Simulation summary

1. krypton (Pm-3n, #223): RS-DDH theoretical electronic band gap 11.7 eV [observed: Kr (Fm-3m): band gap = 11.59 eV]
2. In3Al2P3As2 (Imm2), +1% biaxial strain in the (001) plane: SCAN theoretical direct gap E_g,dir 1.142 eV
3. F2OSc2Se (R-3m, #166): DFT-r2SCAN effective mass of electrons 1.28 m_e
4. K2PtS2 (Immm, #71): LAK atomic volume 24 Å³/atom [observed: volume = 23.82 Å³/atom (diffraction)]
5. AuIrSe2 (R-3m, #166): DFT-PBEsol θ_D from the mean sound velocity 200.7 K
6. C2VW (Amm2, #38): PET-OMat-S (machine-learned potential) atomic volume 10 Å³/atom
7. Mg2OS (I-42d, #122): DFT-HSE06 ΔH_f -2.1 eV/atom
8. Br6CaLi2Pb (R3, #146): SCAN theoretical electronic band gap 4.0 eV
9. wurtzite aluminum nitride (P6_3mc, #186), uniaxially strained by +1% along [0001]: PET-OMAD-S (machine-learned potential) total energy per atom referenced to zero strain 1.036 meV/atom, uniaxial normal stress (compression negative) 3.252 GPa
10. SnGeSi6 (Pmm2), at 3 GPa: ωB97X theoretical electronic band gap 5.1 eV
11. sodium hexafluoroplatinate (Fm-3m, #225): PET-MAD-S 1.6 (machine-learned potential) polycrystalline shear modulus in the Voigt-Reuss-Hill approximation 5.17 GPa, Hill Young's modulus E_H 14.71 GPa, C11 53.29 GPa, C12 20.46 GPa, C44 1.75 GPa, Voigt-Reuss-Hill Poisson ratio ν_VRH 0.422
12. KH2I (P21/m): rVV10 (remark: doubtful) harmonic mean of the directional hole effective masses 1.308 m_e
13. MoPdZr2 (P4/mmm, #123): HISS near-Fermi-level density of states (DOS, window half-width ≈ 0.2 eV) 0.495 states/eV per atom, mean Fermi velocity ⟨v_F⟩ 4.762 10⁵ m/s
14. InGa3Te3S (P3m1), at 1.5 GPa: r2SCAN+D3(BJ) length of lattice vector a 3.986 Å, lattice parameter c 16.30 Å, density 5.470 g cm⁻³, average nearest-neighbor distance ⟨d_NN⟩ 2.549 Å, shortest In–neighbor distance in the first coordination shell 2.544 Å, longest In–X distance (X = first-shell neighbor) 2.594 Å
15. Bi3Cs3SSe3Te2 (Cm, #8): DFT-r2SCAN mean electronic dielectric constant ε_∞ 8.438, directionally averaged long-wavelength refractive index 2.905
16. Al6CuPdSr2 (Amm2, #38): DFT-HSE06 ΔH_f -0.4 eV/atom
17. Bi2CsF7 (Cmmm, #65): SOGGA B_0 50 GPa
18. Co3IrNb4 (I4/mmm, #139): DFT-PBEsol atomic volume 14 Å³/atom
19. Cu2FeI4 (I-42m, #121): TASK magnetization M 0.0 μB per atom
20. NbMoSSe3 (P3m1): r2SCAN+rVV10 near-Fermi-level density of states (DOS, window half-width ≈ 0.2 eV) 0.496 states/eV per atom
21. AuLaO2 (R-3m, #166), at a pressure of 8 GPa: PET-OMAD-S (machine-learned potential) (remark: doubtful: it relaxed to a cell whose proportions differ from the given one's by over 8%) atomic volume 18 Å³/atom
22. Ni2P2Ti (P-3m1, #164): DFT-r2SCAN e-ph resistivity at room temperature (I ∥ ab) 23.19 μΩ·cm, e-ph resistivity at room temperature (I ∥ c) 19.04 μΩ·cm, dimensionless electron–phonon coupling λ_el-ph 0.534, mean free path l_e of conduction electrons at room temperature 3.865 nm
23. Sc2InAl2N5 (C2/m), +2% biaxial strain in the (001) plane, other dimensions held: DFT-PBEsol (remark: without LO-TO splitting) highest-frequency Γ mode without LO–TO splitting 686 cm-1
24. AlNbPd2 (P4/mmm, #123): DFT-HSE06 atomic volume 15 Å³/atom